Simulation summary

With PBEsol, we obtain for V5HTe4 (I4/m) an elastic shear modulus of 40 GPa and a Young's modulus E of 99 GPa.

Calculations on K2MgAlGe2 (#115) with PBEsol yield a ρ_calc of 2.90 g cm⁻³, an E_compound − E_competing phases of 23 meV/atom and a density of states at the Fermi level of 0.31 per eV per atom.

With r2SCAN, we obtain for LaMn3Ti4O12 (#204) an enthalpy of formation of -3.0 eV/atom.

Calculations on a (100)-oriented surface of OsBeSi (#62) with r2SCAN yield an E_surf of 1.5 J m⁻².

In the lab, Ta (Im-3m) shows a shear modulus of 70 GPa. In the lab, Ta (P42/mnm) shows a Young's modulus of 188 GPa (film, nanoindentation). With r2SCAN, we obtain for tetragonal Ta (#136) an elastic shear modulus of 66 GPa and a Young's modulus E of 178 GPa.

When Cu2Sc2O5 (Pna21) is measured, the volume is 11.26 Å³/atom (diffraction). With HSE06, we obtain for Cu2Sc2O5 (#33) a cell volume per atom of 11 Å3/atom.

With r2SCAN+D4, we obtain for Th2SiTe2 (P-3m1) a computed E_gap of 0.2 eV.

With the study of a defect (r2SCAN, against HSE06's band edges, with one trapped carrier's self-interaction removed), we obtain for the point defect V_Tl in TlLaMo2O8 (#82) a formation energy of the defect with the Fermi level at mid-gap, under growth conditions that favour it of 0.13 eV.